Formula, Space group, System, Theory, Cell volume per atom [Å^3/atom], observed
MgZnSSe, P3m1, -, PBEsol, 22, -
indium aluminum nitride (InAlN2), R-3m, "(0001) biaxial strain, ε = +1%", PET-OMat-S (machine-learned potential), 11, -
Nb2CN, P-6m2, -, r²SCAN, 11, -
zinc-blende ZnS, F-43m, +1.6% biaxial strain in the (001) plane, Stillinger-Weber (force field), 20, unstrained ZnS (F-43m): volume 19.78 Å³/atom (diffraction)
indium gallium aluminum nitride (In2GaAlN4), P-42m, -, PBEsol, 13, -
D022 NbAl3, -, -, PET-MAD-S 1.6 (machine-learned potential), 16, -
delafossite AgInO2, R-3m, "(0001) biaxial strain, ε = -0.5%", SCAN, 15, unstrained AgInO2 (R-3m): volume 14.63 Å³/atom (diffraction)
GaAl2BN4, I-42m, -, PET-OMat-S (machine-learned potential), 10, -
RbN3, P4/mmm, at 8 GPa, SCAN, 15, -
Na4ICl3, Pm-3m, -, LDA, 24, -
Ta-Ni-Ga compound TaNi2Ga, Fm-3m, -, LDA, 13, volume 13.05 Å³/atom (diffraction)
wurtzite BP, P6_3mc, "(11-20) biaxial strain, ε = -3.6%", SevenNet-0 (machine-learned potential), 11, unstrained BP (F-43m): volume 11.68 Å³/atom (diffraction)